{"formula": "GaGeLi", "sg": "F-43m, No. 216", "xc": "SevenNet-0 (machine-learned potential)", "atomic volume [A^3/atom]": 18.2, "experimental value": "GaGeLi (P63mc): volume 17.07 Å³/atom (diffraction)"}
{"formula": "AgCuAl", "sg": "Ama2", "xc": "PET-MAD-S 1.6 (machine-learned potential)", "remark": "without LO-TO splitting", "ω_max(Γ) [cm^-1]": 301}
{"formula": "Na3Hg2In3Te8", "sg": "P-4", "xc": "GW (G₀W₀@HSE06)", "calculated E_g^dir [eV]": 1.553}
{"formula": "GaIrRuV", "sg": "F-43m, No. 216", "case": "under 4.5 GPa pressure", "xc": "r²SCAN+SOC", "electronic density of states near the Fermi level (within about 0.2 eV) [states/eV per atom]": 0.671, "maximum atom-resolved spin moment [μB]": 1.059, "max. abs. orbital moment on a single atom [μB]": 0.025}
{"formula": "InNbNi2", "sg": "P4/mmm, No. 123", "xc": "SevenNet-0 (machine-learned potential)", "K_0 [GPa]": 191}
{"formula": "Ca3SrTe4", "sg": "Cmmm, No. 65", "xc": "PET-MAD-S 1.6 (machine-learned potential)", "formation energy [eV/atom]": -1.97}
{"formula": "NiTa2V3", "sg": "R-3m, No. 166", "xc": "DFT-r2SCAN", "(ρλ)_c [10⁻¹⁶ Ω m²]": 10.74}
{"formula": "AsIn6NP4", "sg": "P3m1, No. 156", "xc": "DFT-PBEsol", "atomic volume [A^3/atom]": 24.1}
{"formula": "CdSe3TeZn3", "sg": "Cm, No. 8", "xc": "DFT-HSE06", "remark": "without LO-TO splitting", "ω_max(Γ) [cm^-1]": 198}
{"formula": "CuLa2LiO2Se2", "sg": "P-4m2, No. 115", "xc": "DFT-PBEsol", "remark": "without LO-TO splitting", "ω_max(Γ) [cm^-1]": 453}
{"formula": "MoNb2Zn", "sg": "P4/mmm, No. 123", "xc": "DFT-PBEsol", "formation energy [eV/atom]": -0.07}
{"formula": "AlGa3In2P6", "sg": "P-4m2, No. 115", "xc": "DFT-r2SCAN", "lowest optical phonon frequency at Γ (imaginary shown as negative) [cm^-1]": 56.97, "lattice thermal conductivity (κ_xx + κ_yy + κ_zz)/3 at room temperature [W/m-K]": 35.00, "κ_L (⊥ c, 300 K) [W/m-K]": 40.41, "κ_ph ∥ c at room temperature [W/m-K]": 24.19, "Tr(κ_L)/3 at room temperature with zero isotopic mass variance [W/m-K]": 35.96}